Computed values

monoclinic OsTe2Br12 (C2/m, No. 12) | HSE12s | largest spin moment on one atom: 1.508 μB
Na3NiO2 (P42/mnm) | rSCAN | largest spin moment on one atom: 0.851 μB
monoclinic CrInTe4 (chromium indium telluride) (P2/m, No. 10), -1.5% [010] uniaxial strain | M06-SX | largest spin moment on one atom: 3.348 μB
tetragonal Ta-Mn-Co compound TaMnCo2 (P4/mmm, No. 123), parallel (FM) spin order | r2SCAN meta-GGA | largest spin moment on one atom: 3.134 μB
monoclinic Cu4CoSn2S7 (copper cobalt tin sulfide) (C2, No. 5) | mBEEF (remark: not the ground state) | largest spin moment on one atom: 2.365 μB
Li5RhO4 (C2/m) | HSE06 hybrid DFT | largest spin moment on one atom: 1.503 μB
orthorhombic triuranium octaoxide (U3O8) (Cmmm, No. 65), (010) biaxial strain, ε = +0.75% | PBEsol+U | largest spin moment on one atom: 0.948 μB
tetragonal La2Fe2O3S2 (I4/mmm, No. 139), ferromagnetically ordered | HSE06 hybrid DFT | largest spin moment on one atom: 3.567 μB; vs expt.: La2Fe2O3S2 (anti-Sr2MnO2Mn2Sb2 type, tetragonal, I4/mmm): ordered moment = 3.3 μB (for Fe, 1.8 K, neutron powder diffraction)
Ba2NiWO6 (Fm-3m) | HSE06 hybrid DFT | largest spin moment on one atom: 1.743 μB; vs expt.: ordered moment = 2.3 μB (perovskite, for Ni, neutron diffraction)
ilmenite-type manganese metagermanate, ε_biax = -1.5% in the (0001) plane, all other strains zero | r2SCAN+rVV10 | largest spin moment on one atom: 4.490 μB; vs expt.: unstrained MnGeO3 (R-3): ordered moment = 4.6 μB (for Mn, 4.2 K, time-of-flight neutron powder diffraction)
TiCo (Pm-3m), -2.4% uniaxial strain along [111] | r2SCAN meta-GGA (remark: doubtful) | largest spin moment on one atom: 1.379 μB
ferberite (iron tungstate), (001) biaxial strain, ε = +0.75% | LDA+U | largest spin moment on one atom: 3.584 μB; vs expt.: FeWO4 (P2/c): ordered moment = 4.75 μB (for Fe, at 30 K, by neutron diffraction, on a powder)
tetragonal Rb2FeBr5 (rubidium iron bromide) (I4mm, No. 107) | PBE0-1/3 (remark: not the ground state) | largest spin moment on one atom: 4.054 μB
trigonal BaNiO2 (barium nickel oxide) (P3121, No. 152) | TM | largest spin moment on one atom: 1.522 μB
tetragonal CmSe2 (P4/nmm, No. 129) | HISS | largest spin moment on one atom: 6.849 μB
TiCoGe (P-62m), at 10 GPa | PBEsol+SOC (remark: doubtful: the result may owe much to the strain of another method's geometry) | largest spin moment on one atom: 0.213 μB
rhombohedral NiAg2Mn2O6 (nickel silver manganese oxide) (R-3, No. 148) | DFT (PBEsol) (remark: not the ground state) | largest spin moment on one atom: 2.750 μB
rhombohedral TlAgMnSnI6 (R3, No. 146) | HSE06 hybrid DFT | largest spin moment on one atom: 4.554 μB
trigonal ordered VSnS3.5Se0.5 (P3m1, No. 156), constrained to the Nb2Sn2S7Se lattice | PBEsol+SOC | largest spin moment on one atom: 1.155 μB | largest orbital moment on one atom, in size: 0.015 μB
W2MoVTe8 (P3m1), +1.5% biaxial strain in the (0001) plane | MS0 | largest spin moment on one atom: 1.190 μB
trigonal Li2NiO2 (lithium nickel oxide) (P-3m1, No. 164), two-up, one-down spin sequence | DFT (PBEsol) | largest spin moment on one atom: 1.504 μB | energy relative to the parallel start: 30.83 meV per Ni atom
CrVO4-type PVO4 (Cmcm, No. 63), two-up, two-down spin sequence | HSE06 hybrid DFT | largest spin moment on one atom: 1.875 μB; vs expt.: PVO4 (Cmcm): ordered moment = 0.8 μB (for V, at 2 K, by neutron diffraction, on a powder)
rhombohedral LuNdO2 (lutetium neodymium oxide) (R-3m, No. 166) | HSE06 hybrid DFT | largest spin moment on one atom: 3.039 μB
orthorhombic K2CrSiO5 (Pmmn, No. 59) | PBE+U | largest spin moment on one atom: 2.120 μB